Computed values

DFT-LDA gives monoclinic YLuSc$_2$Ta$_4$O$_{16}$ (C2) (remark: doubtful: it includes the strain energy of another functional's geometry) a formation energy of -3.56 eV per atom.
HISS predicts that a (100)-oriented surface of tetragonal Y$_2$Pd$_2$In (P4/mbm) (15.3 Å film) has a work function of 3.19 eV.
r2SCAN+SOC gives a neutral yttrium vacancy (12-fold site) in monoclinic Y$_3$Ru$_3$Ga$_8$ (C2/m) (28-atom cell, from the pure elements) (remark: doubtful: it includes the strain energy of another functional's geometry) a formation energy of 4.25 eV.
PET-MAD-S 1.6 (machine-learned potential) gives tetragonal Ag$_2$ZnAsSe$_4$ (I$\bar{4}$) a formation energy of -0.24 eV per atom.
v2-sregTM predicts that a neutral hydrogen interstitial in hexagonal Zr$_4$AuSnC$_2$ (P$\bar{6}$m2) (32-atom cell) has a density of states within about 0.4 eV of the Fermi level of 0.510 states/eV per atom.
DFT-LDA gives a magnesium-for-gold substitution in tetragonal TiAu$_2$ (I4/mmm) (25% Mg) (remark: doubtful: the cells may differ in a second way, such as a distortion that only some of them made, so their differences needn't come from the stated change) a density of states within about 0.4 eV of the Fermi level of 0.997 states/eV per atom, a net spin moment of the cell of 0.011 μB, a largest spin moment on one atom of 0.005 μB and a spin polarisation near the Fermi level of 9.36 %.
HSE06 hybrid DFT gives TiVZn4 (P4/mmm) a calculated band gap of 0.00 eV.
DFT (PBEsol) gives a (11$\bar{2}$0)-oriented surface of rhombohedral TaVCrC$_2$ (R3m) (8.9 Å film) a mean distance to the nearest neighbour of 1.982 Å, a distance between the film's outermost nuclei of 7.595 Å and a shortest distance between two atoms of 1.838 Å.
HSE06 hybrid DFT predicts that AgHgSI (P212121) has a volume of 31.3 Å³ per atom. Experimentally, AgHgSI (Pmma) has a volume of 29.06 Å³/atom (diffraction).
r2SCAN+SOC gives a (100)-oriented surface of tetragonal CaIr$_2$GaSi (P4/nmm) (4.1 Å film) (remark: doubtful) a density of states within about 0.2 eV of the Fermi level of 0.512 states/eV per atom.
AM05 gives a (100)-oriented surface of tetragonal CoPtCu$_2$ (I4/mmm) (3.6 Å film) a work function of 4.70 eV.
HSE06 hybrid DFT predicts that a (010) thin film of FePd$_5$ (about 11 Å thick, with Ni for the outermost Pd) (remark: doubtful) has a density of states within about 0.2 eV of the Fermi level of 0.423 states/eV per atom.
r2SCAN+rVV10 gives a sheet of NbMo2SSe5 (Cm) (1 layer) a calculated band gap of 0.00 eV.
HSE06 hybrid DFT gives monoclinic Pb$_5$HgTe$_6$ (C2/m) (remark: doubtful: so small a gap may close between the k-points) a calculated band gap of 0.08 eV.
MACE-MPA-0+D3(BJ) (machine-learned potential) predicts that Hf2PtS2Se4 (Cm) has a formation energy of -1.05 eV per atom.
rVV10 gives Bi substituting for Ge (site 5 of 7) in SnGe7Se8 (Pm) (1 in 14) a calculated widest gap near the Fermi level of 0.520 eV and a calculated gap between filled and empty levels of 0.000 eV.
PET-OMat-S (machine-learned potential) predicts that the (11-20) surface of ZnMoN2 (P63mc) (7.2 Å film) has a surface energy of 2.14 J/m².
r2SCAN+SOC predicts that a 2D sheet of monoclinic TiSnPtS$_6$ (Cm) (1 layer) has an ionization potential of 6.44 eV.
HSE06 hybrid DFT gives trigonal Sc$_3$Pd$_2$Cu (P$\bar{3}$m1) a density of states within about 0.4 eV of the Fermi level of 0.528 states/eV per atom.
HSE06 hybrid DFT gives L12 TaIr$_3$ (Pm$\bar{3}$m) a calculated band gap of 0.00 eV.
HSEsol gives monoclinic In$_4$SeS (Pm) a calculated band gap of 0.00 eV.
DFT (PBEsol) predicts that a (11$\bar{2}$0)-oriented surface of rhombohedral In$_4$AlN$_3$P$_2$ (R3m) (5.5 Å film) has an ionization potential of 4.89 eV.
DFT (PBEsol) predicts that neutral antisite selenium on the tellurium sublattice in rhombohedral Cd$_3$ZnSe$_3$Te (R3m) (32-atom cell) has a calculated widest gap near the Fermi level of 0.497 eV and a calculated gap between filled and empty levels of 0.497 eV.
SCAN+rVV10 gives Bi substituting for Hg in HgCN2 (P21/c) (1 in 8) (remark: doubtful: the cell isn't fully relaxed) a substitution energy of 0.38 eV.